Computed values

At the AM05 level, hexagonal KZnAs [P-6m2] shows a calculated min. direct gap of 0.430 eV. According to GFN1-xTB (tight binding), tetragonal Sn2GeSi [P-4m2] (ε_biax = +2.4% in the (001) plane) has a ΔE vs. the undeformed cell of 7.019 meV/atom and an average of the two in-plane principal stresses (tension taken as positive) of 1.672 GPa. According to PBE, scheelite calcium tungstate has a calculated band gap Eg of 4.06 eV. According to PBEsol, cubic sodium selenoantimonate (ε_biax = +1% in the (001) plane) has a ΔE vs. the undeformed cell of 0.306 meV/atom and an average of the two in-plane principal stresses (tension taken as positive) of 0.388 GPa. At the PBEsol level, orthorhombic W2AgPt [Pmm2] shows a N(E) within ~0.2 eV of EF of 0.526 states/eV per atom, a Fermi velocity averaged over the Fermi surface of 4.042 10⁵ m/s, an arithmetic mean of the Voigt and Reuss shear moduli of 101.9 GPa, a VRH-averaged elastic modulus E of 271.7 GPa, a ħω_p (directional average) of 4.496 eV and a direction-averaged resistivity scaling figure of merit (ρ0λ) of 13.16 10⁻¹⁶ Ω m². According to PBEsol, antifluorite lithium selenide has a unit-cell parameter a of 5.947 Å, a density ρ of 2.932 g/cc, a mean nearest-neighbour (NN) spacing of 2.575 Å and an average distance d_avg from Se to the 8 nearest atoms of 2.575 Å. In experiments on it, a = 6.017 Å (antifluorite) and the density is 2.91 g/cm³. According to PBEsol, CsCl-type rhodium aluminide (pressure: 3 GPa) has a C44 of 126.5 GPa, a Poisson's ratio from the Hill-averaged bulk and shear moduli of 0.298, a speed of sound (longitudinal, polycrystalline) of 6.645 km/s, a transverse sound velocity vt of the polycrystalline aggregate of 3.562 km/s and a ΘD (elastic) of 504.3 K. At the LDA level, hexagonal beryllium (Be) [P6_3/mmc] shows a N(E) within ~0.4 eV of EF of 0.059 states/eV per atom. At the PBEsol level, LaAlGe [I41md] (remark: doubtful) shows a N(E) within ~0.2 eV of EF of 0.188 states/eV per atom. According to PBEsol, rock-salt YS [Fm-3m] (-1.6% biaxial strain in the (001) plane) has a density ρ of 5.087 g/cc, a mean nearest-neighbour (NN) spacing of 2.686 Å, a smallest first-neighbour distance of sulfur of 2.686 Å, a longest S–neighbour distance in the first coordination sphere of 2.737 Å and an out-of-plane strain ε⊥ for the (001) orientation of 0.294 %. When unstrained YS (Fm-3m) is measured, the density is 4.83 g/cm³. According to PBEsol, beta-beryllium oxide has a volume per atom of 7.2 Å3/atom. When it is measured, the volume is 6.97 Å³/atom (diffraction). At the PBEsol level, C [Fd-3m] (+1.6% biaxial strain in the (001) plane, other dimensions held) shows an electron band mass of 0.40 m0. When unstrained C (diamond, Fd-3m) is measured, the electron mass is 0.386 m_e (single crystal, conductivity, time-resolved cyclotron resonance). At the LDA level, rhombohedral Al2NP [R3m] shows a formation energy of -0.81 eV/atom. According to PBEsol, trigonal Hf2TiC2N [P-3m1] has a N(E) within ~0.2 eV of EF of 0.179 states/eV per atom, an arithmetic mean of the Voigt and Reuss shear moduli of 202.2 GPa, a VRH-averaged elastic modulus E of 483.3 GPa, a C11 of 528.7 GPa, a C12 of 132.3 GPa and a C13 of 134.2 GPa. At the PET-OMat-S+D3(BJ) (machine-learned potential) level, delafossite CuGaO2 [R-3m] (+1.2% uniaxial strain along [0001]) shows a volume per atom of 11.2 Å3/atom. Experiment gives unstrained CuGaO2 (R-3m) a volume of 11.32 Å³/atom (diffraction). At the PET-OMAD-S (machine-learned potential) level, SnPbTe2 [P4/mmm] shows an arithmetic mean of the Voigt and Reuss shear moduli of 21.05 GPa, a VRH-averaged elastic modulus E of 54.29 GPa, a maximum phonon frequency at Γ (simulation cell) of 83.15 1/cm, an alloy formation enthalpy from the Fm-3m parent compounds PbTe and SnTe of 4.932 meV/atom, a Poisson's ratio from the Hill-averaged bulk and shear moduli of 0.289 and a speed of sound (longitudinal, polycrystalline) of 3.084 km/s. According to PBE0, rock-salt barium selenide (uniaxial strain ε = -2% along [111]) has a calculated band gap Eg of 3.45 eV. Experimentally, unstrained BaSe (Fm-3m) has a band gap of 3.7 eV. According to PBE, CsCl-type ruthenium monosilicide [Pm-3m] has a ħω_p (directional average) of 5.725 eV and a direction-averaged resistivity scaling figure of merit (ρ0λ) of 17.20 10⁻¹⁶ Ω m². At the PBEsol level, tetragonal MgHgO2 [P-4m2] shows a volume per atom of 14.5 Å3/atom. According to PBEsol, TiMoAlC [P63mc] has a formation energy of -0.57 eV/atom. According to PBE, CdHgSe2 [P-4m2] has a formation energy of -0.44 eV/atom. According to EAM (force field), ZrMo2 Laves phase (remark: without LO-TO splitting) has a highest Γ-point phonon frequency of 312 1/cm. According to HSE06@PBE, rhombohedral GaBAsSb [R3m] ((0001)-plane biaxial strain: +2.4%, cell clamped out of plane) has a calculated min. direct gap of 1.160 eV. At the LDA level, Al3P2As [Imm2] (remark: doubtful) shows an electron band mass of 0.31 m0.